{"compound": "orthorhombic TiTaO4", "space_group": "Pmn21", "system": "-2% biaxial strain in the (100) plane", "method": "DFT (PBE)", "mean density of states in a window of roughly ±0.4 eV centred on EF [states/eV per atom]": 0.480, "near-EF spin polarization [%]": 40.82, "highest spin magnetic moment among all atomic sites [Bohr magnetons]": 0.463, "elastic strain energy [meV/atom]": 10.01, "avg. in-plane stress (+ = tension) [GPa]": -6.886}
{"compound": "tetragonal CoAgCuAl", "space_group": "I-4m2", "system": "-1% biaxial strain in the (001) plane", "method": "DFT (PBE)", "mean density of states in a window of roughly ±0.4 eV centred on EF [states/eV per atom]": 0.863, "highest spin magnetic moment among all atomic sites [Bohr magnetons]": 1.000}
{"compound": "trigonal TiMo3CN3", "space_group": "P3m1", "method": "DFT (r2SCAN)", "mean density of states in a window of roughly ±0.4 eV centred on EF [states/eV per atom]": 0.436}
{"compound": "hexagonal Hf5GaSn3", "space_group": "P63/mcm", "system": "-0.5% uniaxial strain along [1-100]", "method": "DFT (PBEsol)", "mean density of states in a window of roughly ±0.4 eV centred on EF [states/eV per atom]": 0.550, "elastic strain energy [meV/atom]": 0.338, "uniaxial stress (tension positive) [GPa]": -1.037}
{"compound": "trigonal W3MoB8", "space_group": "P3m1", "system": "+1.12% shear strain between [11-20] and [1-100]", "method": "DFT (PBE)", "mean density of states in a window of roughly ±0.4 eV centred on EF [states/eV per atom]": 0.284, "elastic strain energy [meV/atom]": 0.814, "shear stress τ [GPa]": 2.541}
{"compound": "orthorhombic Co2FeAl", "space_group": "Cmmm", "system": "Cmmm order with 67% unlike pairs", "method": "DFT-LDA", "mean density of states in a window of roughly ±0.4 eV centred on EF [states/eV per atom]": 0.455, "near-EF spin polarization [%]": -3.73, "highest spin magnetic moment among all atomic sites [Bohr magnetons]": 2.856, "experimental value": "CoFe0.5Al0.5 (Pm-3m): ordered moment = 2.68 μB (film, 10 nm, for Fe, 300 K, XMCD sum rules)"}
{"compound": "hexagonal TaNbW2Se8", "space_group": "P-6m2", "system": "-1.5% uniaxial strain along [11-20], other dimensions held", "method": "r2SCAN+D3(BJ)", "mean density of states in a window of roughly ±0.4 eV centred on EF [states/eV per atom]": 0.352, "elastic strain energy [meV/atom]": 2.936, "uniaxial stress (tension positive) [GPa]": -2.853}
{"compound": "tetragonal CdSnZnO3", "space_group": "P4mm", "method": "MS2", "mean density of states in a window of roughly ±0.4 eV centred on EF [states/eV per atom]": 0.112}